When Ag2HgSnS2Se2 (space group Fmm2) (+1.2% biaxial strain in the (001) plane) is calculated with PET-OMAD-S (machine-learned potential) (remark: without LO-TO splitting), the top optical phonon is 301 cm⁻¹.
When Ba2InSi3 (space group Cm) is calculated with PBEsol (remark: without LO-TO splitting), the top optical phonon is 336 cm⁻¹.
We ran rVV10 on MoSnS4 (space group Cm, No. 8) (remark: without LO-TO splitting) and found that its top optical phonon is 358 cm⁻¹.
We ran r2SCAN on MgZn5Te6 (space group P3m1) (remark: without LO-TO splitting) and found that its top optical phonon is 289 cm⁻¹.
We ran LDA on ordered W0.5Mo0.5Ru (space group P4/mmm, No. 123) (remark: without LO-TO splitting) and found that its top optical phonon is 221 cm⁻¹.
When Ti3CO8 (space group P1) is calculated with HSE06 (remark: without LO-TO splitting), the top optical phonon is 1150 cm⁻¹.
We ran r2SCAN on LuCa2S3 (space group P-3m1, No. 164) (remark: without LO-TO splitting) and found that its top optical phonon is 313 cm⁻¹.
When Mo2P3 (space group P-6m2, No. 187) is calculated with PBEsol (remark: without LO-TO splitting), the top optical phonon is 555 cm⁻¹.
When ordered Ba0.5Sr0.5In0.25Ga0.75Al (space group I4mm, No. 107) is calculated with PBEsol (remark: without LO-TO splitting), the top optical phonon is 262 cm⁻¹.
We ran PBEsol on dinickel boride (Ni2B) (space group I4/mcm, No. 140) (at p = 4.5 GPa) (remark: without LO-TO splitting) and found that its top optical phonon is 515 cm⁻¹.
We ran PBEsol on InPdAuLa (space group R3m, No. 160) (remark: without LO-TO splitting) and found that its top optical phonon is 160 cm⁻¹.
When CoTe5 (space group P2/m, No. 10) is calculated with HSE06 (remark: doubtful: it relaxed to a cell whose proportions differ from the given one's by over 8%; without LO-TO splitting), the top optical phonon is 243 cm⁻¹.
When Ba2TlIO6 (space group R3) (on the lattice of Sr2TlIO6) is calculated with r2SCAN+D3(BJ) (remark: without LO-TO splitting), the top optical phonon is 645 cm⁻¹.
When aluminum monosulfide (AlS) (space group P63/mmc, No. 194) (cell parameters taken from GaS) is calculated with HSE06+D3 (remark: without LO-TO splitting), the top optical phonon is 505 cm⁻¹.
We ran HSE06 on Nb4TiTaSi4 (space group P4/m, No. 83) ((001) plane strained biaxially by -0.5%) (remark: without LO-TO splitting) and found that its top optical phonon is 499 cm⁻¹.
When Cu2AgNi2Pd (space group Cmmm, No. 65) is calculated with HSE06 (remark: doubtful; without LO-TO splitting), the top optical phonon is 260 cm⁻¹.
We ran rVV10 on GaSnSe3 (space group P-31m) (remark: without LO-TO splitting) and found that its top optical phonon is 217 cm⁻¹.
When β-As2Te3 (space group R-3m) (-0.8% biaxial strain in the (0001) plane) is calculated with BEEF-vdW (remark: without LO-TO splitting), the top optical phonon is 196 cm⁻¹. As measured, unstrained As2Te3 (R-3m) has a highest zone-centre phonon of 198.3 cm⁻¹ (powder, 295 K, Raman scattering).
When Sn2SiGe2 (space group R3m) (at 8 GPa) is calculated with PET-OMat-S (machine-learned potential) (remark: without LO-TO splitting), the top optical phonon is 398 cm⁻¹.
When β-gallium(II) sulfide (+3% [11-20] uniaxial strain) is calculated with r2SCAN+D3(BJ) (remark: without LO-TO splitting), the top optical phonon is 360 cm⁻¹. In experiments on unstrained GaS (β, P63/mmc), the highest zone-centre phonon is 357.6 cm⁻¹ (298 K, A1g mode, Raman).
When ordered Cs0.5Na0.5MgAs (space group P4mm, No. 99) is calculated with MACE-MPA-0 (machine-learned potential) (remark: without LO-TO splitting), the top optical phonon is 270 cm⁻¹.
We ran PBEsol on LaCuTe2 (space group Pmma) (remark: without LO-TO splitting) and found that its top optical phonon is 255 cm⁻¹.
When ordered In0.75Ga0.25P0.25Sb0.75 (space group Pm, No. 6) is calculated with LDA (remark: without LO-TO splitting), the top optical phonon is 292 cm⁻¹.
We ran PET-OMAD-S (machine-learned potential) on rutile lead dioxide ((100) plane strained biaxially by -1.2%) (remark: without LO-TO splitting) and found that its top optical phonon is 600 cm⁻¹. In the lab, unstrained PbO2 (P42/mnm) shows a highest zone-centre phonon of 653 cm⁻¹ (Raman).
When Sc3AlO (space group P63/mmc) is calculated with MACE-MPA-0 (machine-learned potential) (remark: without LO-TO splitting), the top optical phonon is 607 cm⁻¹.
We ran r2SCAN+D3(BJ) on Zr3PtSSe7 (space group P3m1, No. 156) (remark: without LO-TO splitting) and found that its top optical phonon is 319 cm⁻¹.
We ran HSE06 on Co2SbAsS2 (space group P21) (remark: without LO-TO splitting) and found that its top optical phonon is 407 cm⁻¹.
We ran PBEsol on CZTS (Cu2ZnSnS4) (space group I-4, No. 82) (+1% [001] uniaxial strain) (remark: without LO-TO splitting) and found that its top optical phonon is 338 cm⁻¹. Experiment gives unstrained Cu2ZnSnS4 (I-4) a highest zone-centre phonon of 352 cm⁻¹ (single crystal, polarised Raman scattering).
When Hg4S2SeTe (space group I-4) is calculated with PET-MAD-S 1.6 (machine-learned potential) (remark: without LO-TO splitting), the top optical phonon is 250 cm⁻¹.
When ScCs2Cl5 (space group P4/mmm, No. 123) is calculated with PBEsol (remark: without LO-TO splitting), the top optical phonon is 312 cm⁻¹.
We ran EAM (force field) on W3Ta2 (space group R-3m, No. 166) (remark: without LO-TO splitting) and found that its top optical phonon is 190 cm⁻¹.
We ran PBEsol on Ca4PbTe5 (space group I4/mmm) (+3.6% shear strain between [100] and [001]) (remark: without LO-TO splitting) and found that its top optical phonon is 185 cm⁻¹.